Computed values

## BiCdCu (space group F-43m)
MACE-MPA-0 (machine-learned potential) results
shear modulus (VRH average): 17.41 GPa
VRH Young's modulus: 47.21 GPa
elastic constant C11: 85.37 GPa
elastic constant C12: 39.26 GPa
elastic constant C44: 14.40 GPa
Poisson's ratio (Hill): 0.356

## (001) V4SbSe8 surface (space group F-43m), film thickness 10.2 Å
HSE06 results
net magnetic moment μ: 0.61 μB/atom

## 4H-GeC, neutral Ge vacancy defect (Vac_Ge) (site 1 of 2), 32-site supercell
B1WC results
remark: doubtful
total magnetization of the cell: 0.500 μB
max. atomic spin moment ms: 0.341 μB

## ZnPd2Y3 (space group P4/mmm)
PBEsol results
D(E) averaged from about 0.4 eV below to about 0.4 eV above EF: 0.701 states/eV per atom

## Sn3Ge4 (space group C2/m)
MACE-MPA-0 (machine-learned potential) results
shear modulus (VRH average): 18.09 GPa
VRH Young's modulus: 48.15 GPa
Poisson's ratio (Hill): 0.331
empirically estimated Vickers hardness: 2.731 GPa
polycrystalline longitudinal sound velocity: 3.617 km/s
isotropic aggregate VS: 1.818 km/s

## (010) Zr8CN2 surface (space group C2/m), film thickness 11.5 Å
r2SCAN results
γ_surf: 1.95 J/m²

## SnCdPb2Te4 (space group P4/mmm)
r2SCAN results
unit cell dimension a: 4.527 Å
c: 12.75 Å
density: 7.348 g/cm3
mean NN distance: 3.143 Å
average distance from Cd to its 6 nearest neighbors: 3.169 Å

## CrTa2S5Se (space group Cm), 2D slab, 2 ML
HISS results
net magnetic moment μ: 0.22 μB/atom

## L12 Ni3Mn (space group Pm-3m), Re dopant on a Ni site (Re_Ni), 1 out of 24
r2SCAN results
remark: doubtful
D(E) averaged from about 0.4 eV below to about 0.4 eV above EF: 0.652 states/eV per atom
spin polarisation near the Fermi level: -19.28 %
total magnetization of the cell: 40.29 μB
max. atomic spin moment ms: 3.552 μB

## Al2RuHf6 (space group P-62m), neutral Ru-on-Hf antisite (Ru_Hf) (13-fold site), 27-site supercell
LDA results
D(E) averaged from about 0.4 eV below to about 0.4 eV above EF: 0.919 states/eV per atom

## MgZr2As2 (space group P4/mbm), Sc substituting for Zr, 1 in 12
r2SCAN+SOC results
remark: doubtful: it includes the strain energy of another functional's geometry
energy of substitution: -0.43 eV

## SnGa2ZnN4 (space group Pmm2)
PBEsol results
unit cell dimension a: 3.279 Å
unit cell dimension b: 6.544 Å
c: 4.630 Å
density: 6.345 g/cm3
mean NN distance: 1.963 Å
average distance from Ga to its 4 nearest neighbors: 1.966 Å

## IrNiCuS4 (space group Imma), neutral Cu vacancy defect (Vac_Cu), 28 atoms per supercell, pure elements as reference
PET-OMat-S (machine-learned potential) results
defect formation enthalpy ΔHf: 0.95 eV

## Cs4N6BrCl (space group Cmmm)
mTASK results
electron band mass: 1.33 m₀

## (010) Sn3InIr2Ca2 surface (space group Cm), film thickness 4.3 Å
r2SCAN results
vacuum work function: 3.62 eV

## Zn2SiO4 phase II, Re dopant on a Si site (Re_Si), 1 out of 4
mTASK results
total magnetization of the cell: 1 μB
max. atomic spin moment ms: 0.843 μB

## Zn2ZrMg (space group Fm-3m)
r2SCAN results
atomic volume: 17.5 Å³/atom

## (110) Mo10Ta surface (space group C2/m), film thickness 4.1 Å
HSE06 results
vacuum work function: 4.01 eV

## 9R Li
PET-MAD-S 1.6 (machine-learned potential) results
atomic volume: 21.1 Å³/atom
measured: volume 21.06 Å³/atom (20 K, diffraction)

## Zr3Mg (space group Pmmn), neutral Mg-on-Zr antisite (Mg_Zr) (site 2 of 2), 32-site supercell
PBEsol results
D(E) averaged from about 0.4 eV below to about 0.4 eV above EF: 1.068 states/eV per atom

## (100) MgSr2Sb2 surface (space group Cmc21), film thickness 7.1 Å
PBEsol results
electron affinity χ: 3.50 eV

## MnMg3O4 (space group Cmmm), Ni dopant on a Mn site (Ni_Mn), 1 out of 8
LDA results
total magnetization of the cell: 3 μB
max. atomic spin moment ms: 4.707 μB

## Al2Ga3InN6 (space group Pmm2)
PBEsol results
shear modulus (VRH average): 97.20 GPa
VRH Young's modulus: 247.3 GPa
Poisson's ratio (Hill): 0.272
empirically estimated Vickers hardness: 14.68 GPa

## (11-20) Cu2Ni3Co surface (space group P3m1), film thickness 6.2 Å
HISS results
net magnetic moment μ: 0.80 μB/atom